Calculations on BaInAl in I4/mmm with DFT (PBEsol) yield a ΔEf of -0.27 eV/atom.
With PET-MAD-S 1.6+D3(BJ) (machine-learned potential), we obtain for BAl2P2As in P3m1 a ΔEf of -0.29 eV/atom.
Calculations on the strontium iron fluoride SrFeF6 in R-3 with PBEsol+U (remark: doubtful: the average over energy may be far from the value at the Fermi level itself, and can even change the other way) yield a D(E) averaged from about 0.2 eV below to about 0.2 eV above EF of 0.638 states/eV per atom.
With hybrid DFT (HSE06), we obtain for the cesium potassium yttrium chloride Cs2KYCl6 in Fm-3m a calculated minimum direct band gap of 6.541 eV.
Calculations on Sc4ZrTiIn6 intermetallic in I4/mmm with DFT (PBEsol) yield a V/N of 20.9 Å³ per atom.
Calculations on the indium phosphide InP in P4_2/mnm with DFT (r2SCAN) yield a calculated minimum direct band gap of 1.175 eV. In experiments on InP (sphalerite, F-43m), the band gap is 1.3 eV.
With PBEsol+SOC, we obtain for the sodium vanadium iodide NaVI3 in P6_3/mmc (remark: not the ground state) a total magnetic moment per atom of 0.60 μ_B/atom.
Calculations on K2HfCl2I4 in C2/m (uniaxial [001] strain of +2.4%) with G0W0+BSE yield a binding energy of the first direct exciton of 1.037 eV, an energy of the first bright exciton of 3.515 eV and a refractive index n at 589 nm with electron-hole interaction of 1.965.
Calculations on Nb2Pd3Pt3 intermetallic in C222 with PET-MAD-S 1.6 (machine-learned potential) yield a V/N of 15.5 Å³ per atom.
With hybrid DFT (HSE06), we obtain for InBiS2 in P2/c (remark: doubtful: it includes the strain energy of another functional's geometry) a ΔEf of -0.44 eV/atom.
With MS0, we obtain for rhombohedral WS2 ([1-100], [11-20] shear strain component = +1.5%) a calculated minimum direct band gap of 1.938 eV. When unstrained WS2 (3R, R3m) is measured, the smallest direct gap is 2.06 eV (77 K, A exciton transition energy, exciton binding not added).
Calculations on TaTi3Sb2P2 in P3m1 with hybrid DFT (HSE06) yield a D(E) averaged from about 0.2 eV below to about 0.2 eV above EF of 0.305 states/eV per atom.
Calculations on ClF3 in Cmc2_1 with r2SCAN+D3(BJ) (remark: doubtful: it relaxed to a cell whose proportions differ from the given one's by over 8%) yield a V/N of 14.7 Å³ per atom. When ClF3 (P21/c) is measured, the volume is 16.09 Å³/atom (diffraction).
With PET-MAD-S 1.6 (machine-learned potential), we obtain for Rh2CdPb3 in Fmmm a ΔEf of 0.04 eV/atom.
Calculations on the cadmium mercury zinc selenide CdHg3ZnSe5 in Imm2 (under 4 GPa) with DFT (r2SCAN) (remark: doubtful: the gap is so narrow that the bands may be crossed or inverted) yield a calculated band-gap energy of 0.14 eV.
With HSE06+D3, we obtain for TeO2 in Pmc21 a V/N of 15.6 Å³ per atom. In experiments on TeO2 (P41212), the volume is 14.66 Å³/atom (diffraction).